{"formula": "manganese arsenide MnAs4", "sg": "C2/m, monoclinic", "xc": "HSE06 hybrid DFT", "theoretical bandgap energy [eV]": 0.00}
{"formula": "TiO2", "sg": "P3221", "xc": "r2SCAN meta-GGA", "theoretical bandgap energy [eV]": 4.06, "experiment": "TiO2 (anatase, I41/amd): band gap = 3.2 eV (bulk value)"}
{"formula": "strontium titanium vanadium nitride Sr32TiV7N32", "sg": "P1, triclinic", "xc": "HSE06 hybrid DFT", "theoretical bandgap energy [eV]": 0.72}
{"formula": "cation-ordered wurtzite Zn3WN4", "xc": "DD-RSH-CAM with spin-orbit coupling", "theoretical bandgap energy [eV]": 4.21, "experiment": "band gap = 4.0 eV (powder, diffuse reflectance)"}
{"formula": "Al2GeO5", "sg": "Cmcm, orthorhombic", "xc": "HSE06 hybrid DFT", "theoretical bandgap energy [eV]": 6.11}
{"formula": "Mg8Ga16Si8As31P", "sg": "Cm, monoclinic", "xc": "r2SCANh", "theoretical bandgap energy [eV]": 1.72}
{"formula": "Be8Si9Sb15", "sg": "C2, monoclinic", "case": "NSP calculation", "xc": "HSEsol", "theoretical bandgap energy [eV]": 0.00}
{"formula": "α-Ga2O3", "sg": "R-3c", "xc": "an optimally tuned hybrid with spin-orbit coupling", "theoretical bandgap energy [eV]": 5.35, "experiment": "band gap = 5.1 eV (α, corundum)"}
{"formula": "intermetallic La2PdGa12", "sg": "P4/nbm, tetragonal", "xc": "r2SCAN meta-GGA", "theoretical bandgap energy [eV]": 0.00}
{"formula": "zirconium aluminum nitride Zr5Al3N", "sg": "P6_3/mcm, hexagonal", "xc": "HSE06 hybrid DFT", "theoretical bandgap energy [eV]": 0.00}
{"formula": "potassium uranium oxide K4UO5", "sg": "P-1, triclinic", "xc": "DD-r2SCANH with spin-orbit coupling", "theoretical bandgap energy [eV]": 5.58}
{"formula": "titanium tin oxide TiSnO4", "sg": "P2_12_12, orthorhombic", "xc": "HSE06 hybrid DFT", "theoretical bandgap energy [eV]": 4.16}
{"formula": "MgZnGeS4", "sg": "I-4, tetragonal", "xc": "HSE06 hybrid DFT", "theoretical bandgap energy [eV]": 3.18}
{"formula": "titanium niobium carbide TiNb5C4", "sg": "C2/m, monoclinic", "xc": "r2SCAN meta-GGA", "theoretical bandgap energy [eV]": 0.00}
{"formula": "Mg2HgCdS4", "sg": "I-42m", "xc": "HSE06 hybrid DFT", "theoretical bandgap energy [eV]": 2.58}
{"formula": "CsGeSe3", "sg": "P-1", "xc": "G0W0 with spin-orbit coupling", "theoretical bandgap energy [eV]": 2.96}
{"formula": "gadolinium bismuth indium oxide Gd15Bi16InO48", "sg": "R3, rhombohedral", "xc": "HSE06 hybrid DFT", "theoretical bandgap energy [eV]": 3.75}
{"formula": "BaIr2In9", "sg": "P6/mmm", "xc": "r2SCAN+rVV10", "theoretical bandgap energy [eV]": 0.00}
{"formula": "SnTe5", "sg": "P2/m", "xc": "HSE06 hybrid DFT", "theoretical bandgap energy [eV]": 0.00}
{"formula": "zircon thorium orthogermanate", "xc": "HSE06 hybrid DFT", "theoretical bandgap energy [eV]": 5.82}
{"formula": "silver palladium selenide AgPd2Se3", "sg": "P-3m1, trigonal", "xc": "r2SCAN+rVV10", "theoretical bandgap energy [eV]": 0.00}
{"formula": "γ-bismuth tin oxide", "xc": "G0W0 with spin-orbit coupling", "theoretical bandgap energy [eV]": 3.60, "experiment": "Bi2Sn2O7 (phase not stated): optical gap = 2.75 eV (Tauc plot, hydrothermal powder, UV-vis diffuse reflectance)"}
{"formula": "indium aluminum selenide InAlSe2", "sg": "I4/mcm, tetragonal", "xc": "HSE06 hybrid DFT", "theoretical bandgap energy [eV]": 0.12}
{"formula": "strontium lanthanum copper selenide SrLaCuSe3", "sg": "Pnma, orthorhombic", "xc": "HSE06 hybrid DFT", "theoretical bandgap energy [eV]": 1.08}
{"formula": "Al48Ge11SiO96", "sg": "C2/m, monoclinic", "xc": "r2SCAN meta-GGA", "theoretical bandgap energy [eV]": 4.81}
{"formula": "AgSi15C16", "sg": "Cm, monoclinic", "xc": "HSE06 hybrid DFT", "theoretical bandgap energy [eV]": 1.17}
{"formula": "ZnMnSnO4", "sg": "P4122", "xc": "r2SCAN+U", "theoretical bandgap energy [eV]": 1.68}
{"formula": "barium hafnium oxide Ba3Hf2O7", "sg": "I4/mmm, tetragonal", "xc": "evGW0", "theoretical bandgap energy [eV]": 5.90}
{"formula": "Ba2VO4", "sg": "P21/c", "xc": "r2SCAN+U", "theoretical bandgap energy [eV]": 1.02}
{"formula": "silver tetrathioarsenate (Ag3AsS4)", "sg": "Pmn2_1, orthorhombic", "xc": "r2SCANh", "theoretical bandgap energy [eV]": 1.55}
{"formula": "Sr3Mg8Cr(PO4)8", "sg": "P-1, triclinic", "xc": "PBE0", "theoretical bandgap energy [eV]": 4.52}
{"formula": "MgGeP2", "sg": "I-42d", "xc": "evGW0", "theoretical bandgap energy [eV]": 2.39, "experiment": "MgGeP2 (sphalerite, F-43m): band gap = 2.0 eV"}